chalcopyrite silver aluminum sulfide | PBEsol | ΔH_f: -0.8 eV atom⁻¹
AgB2LiS4 (#82) | PBEsol (remark: without LO-TO splitting) | maximum zone-center phonon frequency (no LO-TO splitting): 671 cm⁻¹
D022 Ni3Ta, -2.4% biaxial strain parallel to (100) | HSE06 | average volume per atom: 12 A^3/atom; vs experimental value: unstrained Ni3Ta (I4/mmm): volume = 12.26 Å³/atom (diffraction)
Cl4Cs2InNa (#10) | TASK | hole eff. mass (directional harmonic avg.): 1.576 m_e
Mg4P6SSb12 (#217) | HSE06 | ΔH_f: 0.2 eV atom⁻¹
I2KTl (#160) | r2SCAN | ΔH_f: -1.3 eV atom⁻¹
Ag8Cu (#139) | r2SCAN+rVV10 | computed band gap: 0.0 eV
calcium orthostannate (#139) | HSE06 | D_calc: 4.540 g/cm³ | mean nearest-neighbor separation: 2.064 Å | a-axis length: 4.008 Å | unit cell dimension c: 11.97 Å | avg. NN distance at the Sn site (6 neighbors): 2.015 Å
Ba3Lu2O6 (I4/mmm) | MACE-MPA-0 (machine-learned potential) | ΔH_f: -3.2 eV atom⁻¹
ordered Cd0.75Hg0.25SbP (#160) | r2SCAN | ΔH_f: 0.2 eV atom⁻¹
NbIrSn (F-43m) | r2SCAN | electron effective mass m*: 0.25 m_e
ordered SnS0.125Se0.75Te0.125 (#65) | r2SCAN | ΔH_f: -0.4 eV atom⁻¹
HfInNbZn (#99) | HSE03 | elastic stiffness c13: 80.91 GPa | elastic stiffness c33: 187.0 GPa | elastic stiffness c44: 91.57 GPa | ν (Hill average): 0.288 | longitudinal sound velocity v_l (polycrystalline): 4.513 km/s | transverse elastic wave velocity in the polycrystal: 2.461 km/s
ordered As2Se1.5Te1.5 (#8), -2% biaxial strain parallel to (100) | M08-SO | computed band gap: 2.5 eV; vs experimental value: unstrained As2Se1.5Te1.5 (alloy, amorphous): optical gap = 0.94 eV (optical absorption edge)
O4Rb2SbTl (#44) | HSE06 | computed E_g^dir: 3.987 eV
Ca2In3Zn (#8) | AM05 | electronic density of states near the Fermi level (within about 0.2 eV): 0.380 states/eV per atom
TiSiO4 (Cmmm) | LDA (remark: without LO-TO splitting) | maximum zone-center phonon frequency (no LO-TO splitting): 868 cm⁻¹
Al2PtRu (#123) | PET-MAD-S 1.6 (machine-learned potential) (remark: without LO-TO splitting) | maximum zone-center phonon frequency (no LO-TO splitting): 338 cm⁻¹
GaBAs2 (R3m), at 2.5 GPa | r2SCAN+D3(BJ) | average volume per atom: 17 A^3/atom
Fe3GaPb2 (#191) | BEEF-vdW | electronic density of states near the Fermi level (within about 0.4 eV): 0.622 states/eV per atom | largest on-site spin moment: 2.260 μB
NbPdSi (#62) | MS1 (remark: doubtful: it includes the strain energy of another functional's geometry) | ΔH_f: -0.7 eV atom⁻¹
ordered Ga0.25In0.75As (#31) | LAK | computed E_g^dir: 0.724 eV; vs experimental value: Ga0.25In0.75As (alloy, F-43m): band gap = 0.57 eV (12 K, band-to-band photoluminescence peak)
KRb3Sr4Bi4 (I4mm), +3.6% biaxial strain in the (001) plane, other dimensions held | HSE06 (remark: without LO-TO splitting) | maximum zone-center phonon frequency (no LO-TO splitting): 134 cm⁻¹
BInIrNi2 (#123) | PET-OMat-S (machine-learned potential) | ΔH_f: -0.2 eV atom⁻¹